Pb4SeTe3 (space group No. 123) by r2SCAN → unit-cell parameter a 4.563 Å, cell length c 12.91 Å, D_calc 7.971 g/cm3, average distance from each atom to its closest neighbor 3.181 Å
HgIn2PbBr4 (space group No. 12) by r2SCAN → conduction-band effective mass 0.36 m_e
Na2CdThTe4 (space group No. 10) by MS0 (remark: doubtful) → conduction-band effective mass 0.60 m_e
Ba4BiTeSBr (space group No. 119) by MACE-MPA-0 (machine-learned potential) → Hill-averaged shear modulus G_H 16.67 GPa, polycrystalline Young's modulus (Hill) 41.62 GPa, elastic tensor component C11 65.18 GPa, elastic tensor component C12 11.47 GPa, elastic tensor component C13 9.71 GPa, elastic tensor component C33 56.74 GPa
AgAlSiS4 (space group No. 82) by r2SCAN+D4 → cell volume per atom 22 Å³/atom
CrTi2SiC4 (space group P3m1) by HSE06 → cell volume per atom 12 Å³/atom
PtCu3 (space group No. 12) by N12 → formation energy from the elements -0.1 eV atom⁻¹; vs measured: PtCu3 (Pm-3m): formation enthalpy -43.19 kJ/mol (powder, direct synthesis calorimetry)
Zn2Hg2SeTe3 (space group P3m1) by LDA → wavenumber of the lowest-lying optical phonon at the Brillouin zone centre (negative if imaginary) 20.95 cm-1
Sc2YAl2N5 (space group R3m), +3% biaxial strain in the (0001) plane by LDA → cell volume per atom 11 Å³/atom
SnSi2O6 (space group Ima2) by PBEsol → ε_∞ (isotropic average) 2.719, mean long-wavelength refractive index 1.649
Rb2AgSb (space group No. 63) by HSE06 → calculated E_gap 1.8 eV
Ti3Rh5 (space group P4/mmm) by PBEsol → cell volume per atom 14 Å³/atom; vs measured: Ti3Rh5 (Pbam): volume 14.24 Å³/atom (diffraction)
BeCdSe2 (space group No. 115) by r2SCAN → cell volume per atom 23 Å³/atom
TaMo2W3 (space group No. 123) by MACE-MPA-0 (machine-learned potential) → elastic tensor component C44 113.3 GPa, Poisson's ratio (Hill) 0.330, speed of sound (longitudinal, polycrystalline) 5.726 km s⁻¹, polycrystalline shear wave velocity 2.883 km s⁻¹, Debye temperature from elastic constants 380.2 K
Ca2Si3O8 (space group No. 12), in the unit cell of Ca2Ge3O8 by r2SCAN → average distance from each atom to its closest neighbor 1.882 Å, average Si-site bond length (6 nearest neighbors) 1.870 Å
BaLuO6I (space group No. 149), +2% (0001) biaxial strain by r2SCAN → wavenumber of the lowest-lying optical phonon at the Brillouin zone centre (negative if imaginary) 77.56 cm-1
La3O4Br (space group No. 123) by MACE-MPA-0 (machine-learned potential) → Hill-averaged shear modulus G_H 14.60 GPa, polycrystalline Young's modulus (Hill) 40.08 GPa, elastic tensor component C11 138.1 GPa, elastic tensor component C12 47.63 GPa, elastic tensor component C13 14.91 GPa, elastic tensor component C33 73.80 GPa
V4C (space group No. 141) by r2SCAN → cell volume per atom 12 Å³/atom
Sc6WO12 (space group R-3) by HSE06 → calculated E_gap 4.8 eV
RbMg4Sb3 (space group No. 123), pressurized to 4 GPa by LC-ωPBE+SOC → wavenumber of the lowest-lying optical phonon at the Brillouin zone centre (negative if imaginary) 67.26 cm-1
InGa4P5 (space group No. 160), +2% strain along [0001], no Poisson relaxation by HISS → calculated lowest direct bandgap 2.245 eV
MgAu2Al (space group No. 194) by SOGGA → formation energy from the elements -0.5 eV atom⁻¹
YSc4GaN6 (space group No. 164) by r2SCAN (remark: without LO-TO splitting) → maximum zone-center phonon frequency (no LO-TO splitting) 661 cm-1
InGa4PBi4 (space group No. 160) by PET-OMat-S (machine-learned potential) → formation energy from the elements 0.0 eV atom⁻¹